{"compound": "Br₂HK", "space_group": "#166", "system": "same cell size and shape as KHCl₂", "method": "PBEsol", "calculated minimum direct band gap [eV]": 4.864}
{"compound": "Rb2H2Se", "space_group": "C2/c", "system": "on the lattice of Rb2H2Te", "method": "HSE06", "calculated minimum direct band gap [eV]": 3.513}
{"compound": "AgAl₃As₂Te₂", "space_group": "#115", "system": "-1.6% (100) biaxial strain", "method": "DD-RSH-CAM", "calculated minimum direct band gap [eV]": 1.624}
{"compound": "LaPtSb", "space_group": "#216", "method": "HSE06", "calculated minimum direct band gap [eV]": 1.111}
{"compound": "Cl₂PtS₂", "space_group": "#12", "method": "HSE06+D3", "calculated minimum direct band gap [eV]": 1.407}
{"compound": "Ge₇Si₃", "space_group": "#160", "system": "-2% (0001) biaxial strain", "method": "GAM", "calculated minimum direct band gap [eV]": 0.496}
{"compound": "AlGa₅P₄Sb₂", "space_group": "#25", "method": "HSE06", "calculated minimum direct band gap [eV]": 1.054}
{"compound": "Ga₂N₄SiZn", "space_group": "#121", "system": "same cell size and shape as ZnGa₂GeN₄", "method": "HSE06", "calculated minimum direct band gap [eV]": 3.583}
{"compound": "Hg₅MgSe₂Te₄", "space_group": "#8", "system": "at 2 GPa", "method": "HSE06", "calculated minimum direct band gap [eV]": 0.317}
{"compound": "C2N2", "space_group": "Pbca", "system": "at 2 GPa", "method": "HSE06+D3", "calculated minimum direct band gap [eV]": 5.772}
{"compound": "AsB₄PSb₂", "space_group": "#38", "method": "HSE06", "calculated minimum direct band gap [eV]": 1.351}
{"compound": "cubic antiperovskite Mg₃NSb", "method": "rSCAN", "calculated minimum direct band gap [eV]": 1.332, "expt.": "Mg3NSb (Pm-3m): smallest direct gap 1.3 eV (film, 295 K, optical absorption onset)"}